Comparing methods with experiment: band gap

La3Sn5 (Cmcm)
- calculated, DFT (PBE): 0.00 eV
- calculated, DFT (r2SCAN): 0.00 eV
- expt.: 0 eV (metallic, no gap)

Tl2Sn2S5 (C2/c)
- calculated, DFT (PBE): 1.14 eV
- calculated, DFT (r2SCAN): 1.72 eV
- calculated, DD-r2SCANH with spin-orbit coupling: 2.36 eV
- expt.: 1.17 eV

Ba2CdB6O12 (R-3)
- calculated, DFT (PBEsol): 4.21 eV
- calculated, hybrid DFT (HSE06): 6.26 eV
- calculated, DFT (PBE): 4.33 eV
- expt.: 4.59 eV (powder, UV-vis-NIR diffuse reflectance)

Ba2La2ZnW2O12 (R-3)
- calculated, DFT (PBEsol): 3.19 eV
- calculated, hybrid DFT (HSE06): 4.75 eV
- calculated, GW (G0W0@r2SCAN): 5.21 eV
- expt.: 3.75 eV (powder, diffuse reflectance)